DFT results

## CrMo3O12 (Pm)
r2SCAN+rVV10 results
volume: 12.1 Å³/atom

## Sn<sub>6</sub>Cu<sub>2</sub>Pd<sub>3</sub>Co (P-3m1, trigonal)
r²SCAN results
volume: 19.0 Å³/atom

## InK<sub>3</sub>Cl<sub>6</sub> (Fm-3m, cubic)
PET-OMat-S+D3(BJ) (machine-learned potential) results
volume: 31.7 Å³/atom
experiment: InK3Cl6 (P21/c): volume 27.65 Å³/atom (295 K, diffraction)

## RuV<sub>2</sub>TiO<sub>6</sub> (R3, rhombohedral), +1% isotropic strain within the (0001) plane
MACE-MPA-0 (machine-learned potential) results
volume: 10.7 Å³/atom

## A-type Y<sub>2</sub>O<sub>3</sub> (P-3m1, trigonal), at 10 GPa
GGA-PBE results
volume: 12.9 Å³/atom
experiment: Y2O3 (Ia-3) at ambient pressure: volume 14.81 Å³/atom (diffraction)

## Sn2Pb3Si3 (R3m), -2% biaxial strain in the (0001) plane
GGA-PBEsol results
volume: 31.6 Å³/atom

## SnHfO4 (P-421m)
GGA-PBEsol results
volume: 12.3 Å³/atom

## CoBiS<sub>3</sub> (P4mm, tetragonal), under uniaxial strain of +1% in the [001] direction
DFT-LDA results
volume: 18.9 Å³/atom

## ilmenite-type MnNiO3 (R-3)
SevenNet-0 (machine-learned potential) results
volume: 9.9 Å³/atom

## Ca<sub>3</sub>PSb (Pmm2, orthorhombic), -0.75% isotropic strain within the (010) plane
PET-MAD-S 1.6 (machine-learned potential) results
volume: 34.1 Å³/atom

## hexagonal GaP
PBEsol+D3(BJ) results
volume: 20.0 Å³/atom
experiment: GaP (F-43m): volume 20.24 Å³/atom (diffraction)

## ordered Zr<sub>0.5</sub>Ti<sub>0.5</sub>N (R-3m, rhombohedral)
GGA-PBEsol results
volume: 10.6 Å³/atom

## Al4Te2SeS (Pm), +0.5% biaxial strain in the (100) plane
PET-OMat-S (machine-learned potential) results
volume: 29.3 Å³/atom

## tetragonal YOCl
GGA-PBE results
volume: 17.2 Å³/atom
experiment: volume 16.75 Å³/atom (diffraction)

## AgCu7O4 (R-3m)
MACE-MPA-0 (machine-learned potential) results
remark: doubtful: it relaxed to a cell whose proportions differ from the given one's by over 8%
volume: 13.8 Å³/atom

## B2 PdCu (Pm-3m, cubic), -1% isotropic strain within the (001) plane
SevenNet-0 (machine-learned potential) results
volume: 13.7 Å³/atom
experiment: unstrained PdCu (Pm-3m): volume 13.34 Å³/atom (diffraction)